Simulation summary

crystal & symmetry & case & method & remark & result & lab value \\
\hline
In2SeS & P3m1 & 2D slab, number of layers: 4 & revPBE+D3(BJ) & doubtful & electron affinity χ 4.5 eV & - \\
defect stannite ZnIn2Se4 & I-42m & (101) surface, 15.3 Å film & DFT (PBEsol) & - & ionization potential (IP) 5.8 eV & - \\
ZnNiCaP2 & I-4m2 & silver-for-nickel substitution, 1 in every 5 substituted & r2SCAN meta-GGA & - & density of states within about 0.4 eV of the Fermi energy 0.370 states/eV per atom & - \\
YLa3 & P63/mmc & (0001) surface, 12.0 Å thick film & DFT (PBE) & - & nearest-neighbor distance averaged over all atoms 3.567 Å; film thickness t from the outermost nuclear positions 8.900 Å; shortest interatomic distance 3.564 Å & - \\
Ti3F6Br4Cl2 & C2/m & - & r2SCAN+D3(BJ)-ATM & - & average volume per atom 24 Å^3/atom & - \\
ZnCdSeTe & P3m1 & neutral vacancy on the zinc sublattice, 36-atom simulation cell, with respect to the elemental phases & DFT-LDA & doubtful: it includes the strain energy of another functional's geometry & E_form 2.1 eV & - \\
TlSe-type thallium indium sulfide & - & (100) surface, 3.9 Å thick film & DFT (PBEsol) & - & surface energy γ 0.2 J m-2 & - \\
magnesium silicon diphosphide (MgSiP2) & Pna21 & (010) surface, 12.1 Å thick film & DFT (PBE) & - & nearest-neighbor distance averaged over all atoms 2.300 Å; film thickness t from the outermost nuclear positions 10.92 Å; shortest interatomic distance 2.130 Å & - \\
LiSbTe2 & P-3m1 & (10-10) surface, 3.7 Å film & DFT (PBEsol) & - & nearest-neighbor distance averaged over all atoms 2.919 Å; film thickness t from the outermost nuclear positions 2.042 Å; shortest interatomic distance 2.902 Å & - \\
In6ZnGeN8 & P3m1 & neutral vacancy on the nitrogen sublattice (site 3 of 4), 32-atom simulation cell, with respect to the elemental phases & PW91 & doubtful: it includes the strain energy of another functional's geometry & E_form 1.1 eV & - \\
ThGeSe & I4/mmm & - & rev-vdW-DF2 & doubtful & density of states within about 0.4 eV of the Fermi energy 0.214 states/eV per atom & - \\
W6C5 & C2/m & - & DFT (PBEsol) & without LO-TO splitting & highest optical phonon frequency at Γ 732 cm^-1 & - \\
ZnMgO2 & - & film with its surfaces parallel to the (010) planes, ~11 Å thick ({10-10} of the parent hexagonal lattice), outermost Mg replaced by Cu & PW91 & - & density of states within about 0.2 eV of the Fermi energy 0.314 states/eV per atom; electron spin polarization in an energy window around EF -24.81 %; maximum local spin moment 0.379 μ_B & - \\
Zn5S2Te3 & Cm & - & DFT (PBEsol) & - & unit-cell parameter a 7.098 Å; unit-cell parameter b 4.098 Å; c-axis lattice parameter 16.89 Å & - \\
Cd5Se2Te3 & Cm & (010) surface, 4.6 Å thick film & DFT (PBE) & - & nearest-neighbor distance averaged over all atoms 2.671 Å; film thickness t from the outermost nuclear positions 3.040 Å; shortest interatomic distance 2.604 Å & - \\
AlGaN2 & Pmn21 & (100) surface, 9.5 Å thick film & HSE06@PBE & - & ionization potential (IP) 6.8 eV & - \\
half-Heusler magnesium silver antimonide & - & (110) surface, 9.2 Å thick film & DFT (PBEsol) & - & surface energy γ 0.7 J m-2 & - \\
PbCdSTe & R3m & - & MACE-MPA-0 (machine-learned potential) & - & average volume per atom 28 Å^3/atom & - \\
BiSb3Te6 & Pm & 2D slab, number of layers: 2 & LAK & - & ionization potential (IP) 4.6 eV & - \\
chalcopyrite beryllium silicon nitride & - & - & DFT (PBE) & - & average volume per atom 9 Å^3/atom & BeSiN2 (Pna21): volume = 8.36 Å³/atom (diffraction) \\
CsCl-type caesium hydride & Pm-3m & (110) surface, 10.9 Å thick film & PET-MAD-S 1.6 (machine-learned potential) & - & surface energy γ 0.2 J m-2 & - \\
In3As2Sb & P3m1 & neutral vacancy on the antimony sublattice, 24 atoms/cell & DFT-LDA & doubtful & net magnetic moment of the simulation cell (spin only) 0.030 μ_B; maximum local spin moment 0.002 μ_B & - \\
hcp Pd & P63/mmc & (0001) surface, 9.1 Å film & r2SCAN meta-GGA & - & density of states within about 0.2 eV of the Fermi energy 2.055 states/eV per atom & - \\
WSnS3Se & P3m1 & phosphorus-for-selenium substitution, 1 in every 4 substituted & DFT-LDA & doubtful: it includes the strain energy of another functional's geometry & energy of substitution 1.0 eV & - \\
SnZrHfSe6 & P3m1 & scandium-for-zirconium substitution, 1 in every 4 substituted & PBE+D3(BJ) & - & unit-cell parameter a 3.768 Å; c-axis lattice parameter 18.00 Å; average nearest-neighbor distance at the 6-coordinate dopant site 2.690 Å; per-atom volume change ΔV/V0 -0.979 % & - \\
Sn2MoNbS5Se3 & Cm & - & rev-vdW-DF2 & - & mass density 4.950 g/cm^3; nearest-neighbor distance averaged over all atoms 2.498 Å; unit-cell parameter a 24.26 Å; unit-cell parameter b 3.542 Å; c-axis lattice parameter 6.665 Å; cell angle beta (conventional cell) 105.3 ° & - \\
Zr2CSn MAX phase & P63/mmc & neutral C interstitial, 32-atom cell, from the pure elements & MACE-MPA-0 (machine-learned potential) & - & E_form 2.0 eV & - \\
CoNiCu & I4mm & (100) surface, 6.2 Å film & MACE-MPA-0 (machine-learned potential) & - & surface energy γ 2.1 J m-2 & - \\
rock-salt magnesium selenide & Fm-3m & arsenic-for-selenium substitution, 1 in every 16 substituted & LAK & doubtful: it includes the strain energy of another functional's geometry & energy of substitution 3.0 eV & - \\
BVS4 & I-4 & titanium-for-vanadium substitution, 1 in every 5 substituted & DFT (PBEsol) & - & energy of substitution -0.2 eV & - \\
GaInSSe & R3m & - & PET-OMAD-S+D3(BJ) (machine-learned potential) & without LO-TO splitting & highest optical phonon frequency at Γ 307 cm^-1 & - \\
Ga2Sc2Li & P4/mbm & (100) surface, 6.9 Å thick film & MS2 & doubtful: it includes the strain energy of another functional's geometry & surface energy γ 1.5 J m-2 & - \\